crystal, symmetry, system, method, remark, result, experimental value
orthorhombic As2S5 (diarsenic pentasulfide), Fdd2, -, DFT (r2SCAN), -, calculated widest band gap in the vicinity of the Fermi level 2.396 eV; calculated energy of the lowest unoccupied state relative to the highest occupied state 2.396 eV, As2S5 (amorphous): optical gap = 2.2 eV (optical absorption edge)
monoclinic wolframite scandium orthoniobate, -, "point defect Ni_Sc, 1 in 4", r2SCAN0, "doubtful: the run may have ended in a false, metastable or unconverged electronic or spin state", calculated widest band gap in the vicinity of the Fermi level 3.887 eV; calculated energy of the lowest unoccupied state relative to the highest occupied state 0.000 eV; net spin magnetic moment per cell 1 μB; maximum site-projected spin moment 1.454 μB, "ScNbO4 (P2/c): optical gap = 4.8 eV (from a fit with excitons, not a Tauc plot, at room temperature, by diffuse reflectance, on a powder)"
chalcopyrite magnesium silicon arsenide, -, "point defect Pd_Si, 1 in 16", TASK, -, calculated widest band gap in the vicinity of the Fermi level 1.058 eV; calculated energy of the lowest unoccupied state relative to the highest occupied state 0.132 eV, undoped MgSiAs2 (I-42d): optical gap = 1.83 eV (at an unstated temperature)
α-cristobalite GeO2, P41212, "Cu substituting for Ge, 1 in 8", CAM-B3LYP, doubtful, calculated widest band gap in the vicinity of the Fermi level 5.355 eV, "undoped GeO2 (rutile, P42/mnm): band gap = 4.6 eV"
stannite copper cadmium tin selenide, -, "point defect Ca_Cu, 1 in 8", hybrid DFT (HSE06), -, calculated widest band gap in the vicinity of the Fermi level 0.568 eV; calculated energy of the lowest unoccupied state relative to the highest occupied state 0.000 eV, "undoped Cu2CdSnSe4 (tetragonal, I-42m): band gap = 0.96 eV"
Ba2SrO3, Fddd, "N substituting for O (site 1 of 2), 1 in 12", hybrid DFT (HSE06), -, calculated widest band gap in the vicinity of the Fermi level 2.312 eV; calculated energy of the lowest unoccupied state relative to the highest occupied state 2.312 eV; net spin magnetic moment per cell 1 μB, -
monoclinic Sn2Zn2P3Sb, C2, "point defect V_Zn^{0}, 32-atom cell", GW (G₀W₀@r2SCAN), -, calculated widest band gap in the vicinity of the Fermi level 0.420 eV; calculated energy of the lowest unoccupied state relative to the highest occupied state 0.420 eV, -
monoclinic Au2KRb3Sb2, Pm, "point defect Na_Rb (site 1 of 3), 1 in 12", B3LYP, -, calculated widest band gap in the vicinity of the Fermi level 2.012 eV; calculated energy of the lowest unoccupied state relative to the highest occupied state 2.012 eV, -
monoclinic ZnCd3Se3Te, Pm, -, MS-PBEl, -, calculated widest band gap in the vicinity of the Fermi level 0.961 eV; calculated energy of the lowest unoccupied state relative to the highest occupied state 0.961 eV, -
monoclinic ZnNaSO4F, C2/c, -, DD-RSH-CAM, -, calculated widest band gap in the vicinity of the Fermi level 9.854 eV; calculated energy of the lowest unoccupied state relative to the highest occupied state 9.854 eV, -
monoclinic ordered AlAs0.4Sb0.6, Cm, -, hybrid DFT (HSE06), -, calculated widest band gap in the vicinity of the Fermi level 1.380 eV; calculated energy of the lowest unoccupied state relative to the highest occupied state 1.380 eV, -
orthorhombic Ag3PS4 (silver orthothiophosphate), Pmn2_1, -, r2SCAN+rVV10, -, calculated widest band gap in the vicinity of the Fermi level 1.419 eV; calculated energy of the lowest unoccupied state relative to the highest occupied state 1.419 eV, "band gap = 2.43 eV (powder, diffuse reflectance)"